## LuCu2O4 (I4_1/a), uniaxial strain ∥ [001]: +2%
r2SCAN results
near-Fermi-level density of states (DOS, window half-width ≈ 0.4 eV): 0.251 states/eV per atom
spin polarisation in the vicinity of the Fermi level: 87.74 %
highest spin magnetic moment among all atomic sites: 0.318 μ_B
ΔE vs. the undeformed cell: 4.138 meV atom⁻¹
uniaxial tensile stress (negative in compression): 6.594 GPa

## Pt2CoPdNi4Si4 (Amm2)
PBEsol results
near-Fermi-level density of states (DOS, window half-width ≈ 0.4 eV): 0.356 states/eV per atom

## AgMnTiSe4 (C2/m), on the lattice of AgMnTiS4
HSE06 results
near-Fermi-level density of states (DOS, window half-width ≈ 0.4 eV): 0.252 states/eV per atom
highest spin magnetic moment among all atomic sites: 3.639 μ_B

## ordered Cs0.75Na0.25O2 (C2/m)
r2SCAN results
near-Fermi-level density of states (DOS, window half-width ≈ 0.4 eV): 1.277 states/eV per atom
Voigt–Reuss–Hill shear modulus: 6.06 GPa
aggregate Young's modulus Y (VRH): 16.79 GPa
νH: 0.386
longitudinal wave speed cL in a polycrystal: 2.944 km s⁻¹
speed of sound (shear waves, polycrystal): 1.267 km s⁻¹

## CrBi4Te7 (C2/m)
LDA results
near-Fermi-level density of states (DOS, window half-width ≈ 0.4 eV): 0.299 states/eV per atom
spin polarisation in the vicinity of the Fermi level: 41.55 %
highest spin magnetic moment among all atomic sites: 3.179 μ_B

## paramelaconite (Cu4O3), uniaxial strain ∥ [100]: +1.5%
PBEsol results
near-Fermi-level density of states (DOS, window half-width ≈ 0.4 eV): 0.445 states/eV per atom
spin polarisation in the vicinity of the Fermi level: 3.36 %
highest spin magnetic moment among all atomic sites: 0.288 μ_B
experimental value: Cu4O3 (I41/amd): ordered moment = 0.46 μB (for Cu, on Cu²⁺, the only magnetic site, by neutron diffraction, on a natural single crystal)

## TiN (F-43m)
WC results
near-Fermi-level density of states (DOS, window half-width ≈ 0.4 eV): 0.469 states/eV per atom

## Ta3ReS6Se2 (Imm2), (010) plane strained biaxially by -1.5%
r2SCAN+D3(BJ) results
near-Fermi-level density of states (DOS, window half-width ≈ 0.4 eV): 0.329 states/eV per atom
ΔE vs. the undeformed cell: 7.425 meV atom⁻¹
direction-averaged in-plane stress σip (positive for tension): -4.098 GPa